Computed values

[r²SCAN] ThNi2Al [Pmma]: magnetic moment = 0.00 μB per atom
[r²SCAN] ScMnGe2 [Pbam]: shear modulus = 69 GPa, Young's modulus = 163 GPa
[r²SCAN+rVV10] Tl3PmSe3 [P21/m] (remark: 4f moments left out): magnetic moment = 0.00 μB per atom
[r²SCAN] FeCoB2 [Pmn21]: largest atomic moment = 1.86 μB, magnetisation = 0.49 T, size of the spin polarisation at Fermi level = 58 %, lead of parallel spins over the best other order = 8 meV per magnetic atom
[r²SCAN] NaBaAlH6 [F-43m]: shear modulus = 21 GPa, Young's modulus = 51 GPa
[r²SCAN] SrEr2S4 [Pnma], (100) surface: surface energy = 0.65 J/m²
[r²SCAN] Mn2FeAl3 [P4/mmm], (103) surface: surface energy = 1.59 J/m²
[the RPA on the bulk modulus (on r²SCAN's orbitals)] La2Ni3As4 [P-4m2]: bulk modulus by the RPA = 112 GPa
[r²SCAN] RbTlO2 [R-3m]: density = 7.94 g/cm³, energy above competing phases = -65 meV/atom, cohesive energy = 3.25 eV/atom
[r²SCAN] γ-CuTi-type TiAg: volume = 17.1 Å³ per atom; vs measured: TiAg (P4/mmm): volume 17.17 Å³/atom (diffraction)
[r²SCAN+U] FeO [P-1]: formation energy = -1.43 eV per atom; vs measured: FeO (Fm-3m): formation enthalpy -272 kJ/mol (powder, tabulated thermochemical value)
[r²SCAN+rVV10] Ba2InSbS5 [Pnma]: density = 4.44 g/cm³, energy above competing phases = 39 meV/atom, cohesive energy = 4.25 eV/atom
[r²SCAN] Na2BaCuV2O8 [C2/c]: largest atomic moment = 0.68 μB, magnetisation = 0.00 T, lead of parallel spins over the best other order = -1 meV per magnetic atom
[r²SCAN, Reuss's bound at 300 K] CF-type CaAl2O4: Reuss bulk modulus at 300 K by r2SCAN = 194.8 GPa
[r²SCAN+U] NaCaFe2Si4O12 [P1]: bulk modulus = 117 GPa
[r²SCAN+rVV10] double perovskite LiLa2RuO6: largest atomic moment = 1.54 μB, magnetisation = 0.00 T, lead of parallel spins over the best other order = -21 meV per magnetic atom; vs measured: ordered moment 2.2 μB (powder, for Ru, neutron diffraction)